Computed values

According to MACE-MPA-0 (machine-learned potential), Mg3Pt2In2 (R-3m) (on the lattice of Mg3Ni2In2) has a C44 of 22.23 GPa, a Poisson's ratio (Hill) of 0.385, a v_L (polycrystal) of 3.966 km/s, a polycrystalline shear wave velocity of 1.715 km/s and an elastic-constant Debye temperature T_D of 219.7 K.

At the evGW0@PBEsol level, tetragonal Cs₂PdHgBr₆ (I4/mmm) (-2% uniaxial strain along [100]) shows a theoretical direct gap E_g,dir of 2.555 eV.

At the HSE06 level, rhombohedral Ba₂LaRuO₆ (R3̄) (+3% uniaxial strain along [0001], other dimensions held) shows a magnetic moment of 0.30 μB/atom.

At the LDA level, trigonal ReMo₂Se₄Te₂ (P3m1) (remark: doubtful) shows a largest local magnetic moment (spin contribution) of 0.001 μB.

According to SevenNet-l3i5 (machine-learned potential), PtNi7 (P-6m2) (-2.4% biaxial strain in the (0001) plane) has an E(ε) − E(0) of 16.69 meV atom⁻¹ and a mean in-plane normal stress in the tension-positive convention of -10.52 GPa.

According to EAM (force field), trigonal Cu₇Au₂ (P3̄1m) has a lowest zone-center optical phonon frequency (negative if imaginary) of 58.44 cm^-1.

Experimentally, unstrained AuSn (P63/mmc) has a volume of 22.35 Å³/atom (diffraction). At the AM05 level, δ-AuSn (P63/mmc) (-1% biaxial strain in the (0001) plane) shows a mean atomic volume of 22.5 Å^3/atom.

In the lab, C5H5Cl3Ti (P21/m) at ambient pressure shows a volume of 14.71 Å³/atom (296 K, diffraction). At the r2SCAN+D3(BJ) level, monoclinic C₅H₅Cl₃Ti (P2₁/m) (at 1 GPa) shows a mean atomic volume of 13.1 Å^3/atom.